First-principles data

At the PET-OMat-S (machine-learned potential) level, CuAu-I ordered GaInAs2 shows a volume of 27 Å³ per atom.
At the DFT-PBEsol level, tetragonal Li3SbO4 (space group I4/mmm, #139) shows a volume of 9 Å³ per atom. Experimentally, Li3SbO4 (P2/c) has a volume of 9.49 Å³/atom (293 K, diffraction).
At the rigid-ion Morse (force field) level, scrutinyite-type SnO2 shows a volume of 12 Å³ per atom. In the lab, SnO2 (P42/mnm) shows a volume of 11.91 Å³/atom (diffraction).
At the DFT (LDA) level, cubic CsRb intermetallic (space group Pm-3m, #221) shows a volume of 72 Å³ per atom.
According to PET-MAD-S 1.6 (machine-learned potential), YSc2N3 (space group P-3m1) has a volume of 12 Å³ per atom.
According to DFT-PBEsol, monoclinic ScGe2NbTe8 (space group Cm, #8) has a volume of 28 Å³ per atom.
At the DFT-PBEsol level, triclinic Li4H4SeSO10 (space group P1, #1) shows a volume of 11 Å³ per atom.
At the DFT-PBEsol level, tetragonal YScPt2Bi2 intermetallic (space group P-4m2, #115) shows a volume of 23 Å³ per atom.
According to PET-OMat-S (machine-learned potential), NiPt2Pd3Si3 (space group Amm2) has a volume of 14 Å³ per atom.
According to PET-MAD-S 1.6 (machine-learned potential), tetragonal In2SbAs (space group P-4m2, #115) has a volume of 32 Å³ per atom.
At the DFT (LDA) level, monoclinic Ge6SiC3 (space group Cm, #8) shows a volume of 15 Å³ per atom.
According to DFT (r2SCAN), monoclinic TaAsO5 (space group C2/c, #15) has a volume of 14 Å³ per atom.
At the DFT-PBEsol level, ilmenite CdTiO3 (space group R-3) shows a volume of 12 Å³ per atom. Measurements on it find a volume of 11.85 Å³/atom (diffraction).
According to revPBE+D3(BJ), Sb2Te3 (space group Pnma) has a volume of 31 Å³ per atom. In experiments on Sb2Te3 (R-3m), the volume is 31.24 Å³/atom (diffraction).
At the PBE+D3(BJ) level, monoclinic TaYSe2S4 (space group Pm, #6) shows a volume of 21 Å³ per atom.
According to DFT (r2SCAN), cubic tin silicide (Sn5Si3) (space group P-43m, #215) has a volume of 29 Å³ per atom.
At the EAM (force field) level, orthorhombic TaWMo2 intermetallic (space group Cmm2, #35) shows a volume of 16 Å³ per atom.
At the DFT-PBEsol level, tetragonal zirconium hafnium nitride (ZrHfN2) (space group P4/mmm, #123) shows a volume of 12 Å³ per atom.
At the SevenNet-l3i5 (machine-learned potential) level, InGa2AlP4 (space group C2) shows a volume of 22 Å³ per atom.
According to r²SCAN+D3(BJ), HfZrS4 (space group C2/m) has a volume of 22 Å³ per atom.
According to PET-OMat-S (machine-learned potential), orthorhombic InGaAl6 intermetallic (space group Immm, #71) has a volume of 18 Å³ per atom.
According to SevenNet-l3i5 (machine-learned potential), monoclinic palladium telluride (PdTe2) (space group C2/m, #12) has a volume of 25 Å³ per atom. Experiment gives PdTe2 (P-3m1) a volume of 23.90 Å³/atom (113 K, diffraction).
According to DFT-PBEsol, monoclinic Al4SbPAs2 (space group Pm, #6) has a volume of 24 Å³ per atom.
According to rigid-ion Morse (force field), monoclinic MgGeO3 (space group C2/m, #12) has a volume of 11 Å³ per atom. In the lab, MgGeO3 (C2/c) shows a volume of 10.88 Å³/atom (293 K, diffraction).
At the DFT-PBEsol level, rhombohedral BiNaSSe (space group R3m, #160) shows a volume of 25 Å³ per atom.
According to DFT-PBEsol, LiAlSe2 (space group I-42d) has a volume of 23 Å³ per atom.
At the DFT-PBEsol level, hexagonal ZrTi2 intermetallic (space group P-6m2, #187) shows a volume of 18 Å³ per atom.
At the DFT-PBE level, zinc-blende AlN shows a volume of 11 Å³ per atom. Measurements on AlN (P63mc) find a volume of 10.43 Å³/atom (diffraction).
According to r²SCAN+D3(BJ), orthorhombic zirconium telluride (ZrTe5) (space group Cmcm, #63) has a volume of 34 Å³ per atom.
At the DFT-PBEsol level, cubic YCu intermetallic (space group Pm-3m, #221) shows a volume of 20 Å³ per atom.
At the DFT-PBEsol level, triclinic indium aluminum gallium nitride (InAl2Ga3N6) (space group P1, #1) shows a volume of 12 Å³ per atom.
According to DFT-PBEsol, In3AlO6 (space group R3) has a volume of 12 Å³ per atom.